Task: estimate the HSE result for NiCu5Sn2 in Amm2 (remark: doubtful: it includes the strain energy of another functional's geometry).
Answer: E_form -0.07 eV/atom

Q: What does GGA-PBEsol give for InGaSbAs in Cc?
A: The ω_max(Γ) of the simulation cell is 246.3 cm-1 and the formation energy referenced to the I-42d phases of InGaAs2 and InGaSb2 is 11.22 meV/atom.

Task: estimate the DFT-LDA result for stannite Ag2CoSnS4 (remark: not the ground state; doubtful: it includes the strain energy of another functional's geometry).
Answer: E_form -0.21 eV/atom

Q: What does GGA-PBEsol give for Pb3ZnSTe3 in R3m?
A: The E_form is -0.24 eV/atom.

In the lab, CaSe (NaCl structure, Fm-3m) shows a band gap of 3.85 eV (2 K, indirect, X-Gamma).
Q: What does TASK give for CaSe (calcium selenide) in P6_3/mmc?
A: The calculated energy band gap is 3.92 eV.

When unstrained CrSi2 (P6222) is measured, the band gap is 0.3 eV (approximate).
Q: What does r²SCAN give for CrSi2 in Fddd (+1% biaxial strain in the (001) plane) (remark: doubtful: the gap is so narrow that the bands may be crossed or inverted)?
A: The calculated energy band gap is 0.14 eV.

Task: estimate the r²SCAN result for CsTl2NbTe4 (cesium thallium niobium telluride) in I-42m.
Answer: cell length a 8.382 Å, lattice constant c 9.278 Å, theoretical density 5.834 g/cc, avg. NN distance rNN 2.968 Å and average distance between Tl and its 4 nearest neighbours 3.381 Å

Task: estimate the HISS result for MgTiAuPt in F-43m.
Answer: calculated energy band gap 0.00 eV

Task: estimate the GGA-PBEsol result for calcite-type GaBO3 (-1.6% uniaxial deformation along [0001]).
Answer: elastic strain energy 1.779 meV/atom and longitudinal stress in uniaxial tension (+) or compression (−) -3.777 GPa

Q: What does EAM (force field) give for Ta6Ni3Pt in Amm2?
A: The ω_max(Γ) of the simulation cell is 201.2 cm-1 and the formation energy referenced to the I4/mmm phases of Ta3Ni2 and Ta3Pt2 is -11.42 meV/atom.

Task: estimate the GGA-PBEsol result for CaAsN in P2_1/m.
Answer: lowest zone-centre optic mode frequency (negative when imaginary) 82.17 cm-1

Q: What does PET-OMAD-S (machine-learned potential) give for RbAlSe2 (rubidium aluminum selenide) in I4/mcm?
A: The bulk modulus K is 25 GPa.

Q: What does r²SCAN give for Cs2Rb2K3NaS4 in Fmm2?
A: The average distance between K and its 4 nearest neighbours is 3.110 Å.

Q: What does HSE give for L12 TiIr3 in Pm-3m (at 20 GPa) (remark: without LO-TO splitting)?
A: The highest-frequency Γ mode without LO–TO splitting is 242 cm-1.

Q: What does GGA-PBEsol give for Pb3SO4I2 in Amm2?
A: The E_form is -0.95 eV/atom.

Task: estimate the r²SCAN result for intermetallic Pd2In3 in P-3m1 (-2.4% equibiaxial strain in (0001)).
Answer: theoretical density 9.536 g/cc, avg. NN distance rNN 2.738 Å and maximum first-shell In–neighbour separation r_max 3.268 Å

Q: What does GGA-PBEsol give for AlB4N4P in R3m (sheared by +1.2% between the [11-20] and [1-100] axes)?
A: The lowest zone-centre optic mode frequency (negative when imaginary) is 156.3 cm-1.

Q: What does DFT-LDA give for CsIrS2 in P63/mmc?
A: The E_form is -0.87 eV/atom.

Q: What does GGA-PBEsol give for KNa2BiBr6 (potassium sodium bismuth bromide) in R3?
A: The ΘD (elastic) is 119.8 K.

Task: estimate the SCAN0 result for LuSeF in P4/nmm.
Answer: calculated energy band gap 2.93 eV

Q: What does r²SCAN give for Ca2H2O2ClBr in P3m1?
A: The calculated Eg^dir is 5.200 eV.

Task: estimate the rSCAN result for K2NiF4-type Rb2CdCl4.
Answer: calculated Eg^dir 4.204 eV

Task: estimate the LAK result for KNaPbHgCl6 in R3.
Answer: calculated energy band gap 2.76 eV

Task: estimate the HSEsol result for intermetallic Ta3V2 in I4/mmm.
Answer: calculated energy band gap 0.00 eV

Experimentally, unstrained AlAs (F-43m) has a volume of 22.67 Å³/atom (diffraction).
Q: What does DFT-LDA give for AlAs in P42/mnm (-1.2% uniaxial strain along [110])?
A: The average volume per atom is 23.5 A^3/atom.

Task: estimate the PET-OMat-S (machine-learned potential) result for Ga2Al2PAs3 in Fmm2 (-1.5% equibiaxial strain in (001)).
Answer: elastic strain energy 3.501 meV/atom and mean biaxial stress (tension positive) -1.681 GPa

Q: What does r²SCAN give for Sr2RuCdO6 (strontium ruthenium cadmium oxide) in C2/m?
A: The average distance between Sr and its 5 nearest neighbours is 2.552 Å.

Task: estimate the GGA-PBEsol result for intermetallic CoCu2In in P4/mmm.
Answer: C33 221.6 GPa, C44 86.30 GPa, orientationally averaged unscreened plasma frequency 3.823 eV, unscreened plasma energy in the basal plane 4.233 eV, free-carrier plasma energy in the c direction 2.829 eV and (ρλ)_avg over directions 15.71 10⁻¹⁶ Ω m²

Task: estimate the r²SCAN result for CdLuNO in Pmma (in the unit cell of MgLuNO).
Answer: avg. NN distance rNN 2.120 Å and average Cd-site bond length (5 nearest neighbors) 2.214 Å

Task: estimate the GGA-PBEsol result for Ti4AlN2S in P-6m2.
Answer: lowest zone-centre optic mode frequency (negative when imaginary) 129.4 cm-1, phonon-limited basal-plane resistivity at 300 K 23.66 μΩ cm, ρc (phonon-limited, 300 K) 56.26 μΩ cm, λep 0.413 and 300 K electron mean free path 5.252 nm

Q: What does HSE give for AuAlS2 in I-42d (remark: without LO-TO splitting)?
A: The highest-frequency Γ mode without LO–TO splitting is 445 cm-1.

Q: What does r²SCAN give for Cs2NaInI4 (cesium sodium indium iodide) in P2/m (+3% equibiaxial strain in (001)) (remark: without LO-TO splitting)?
A: The highest-frequency Γ mode without LO–TO splitting is 100 cm-1.